How well do first-principles methods describe RbBSe3 (P21/c)?

### Volume
| source | value | notes |
|---|---|---|
| SevenNet-l3i5 (machine-learned potential) | 29.17 Å³/atom | calculated |
| PBEsol | 26.31 Å³/atom | calculated |
| PET-OMAD-S (machine-learned potential) | 26.51 Å³/atom | calculated |
| PET-OMat-S (machine-learned potential) | 29.11 Å³/atom | calculated |
| LDA | 25.06 Å³/atom | calculated |
| r²SCAN+rVV10 | 26.43 Å³/atom | calculated |
| PET-MAD-S 1.6+D3(BJ) (machine-learned potential) | 26.07 Å³/atom | calculated |
| r2SCAN | 27.7 Å³/atom | calculated |
| PBE | 29.25 Å³/atom | calculated |
| measured | 26.77 Å³/atom | diffraction |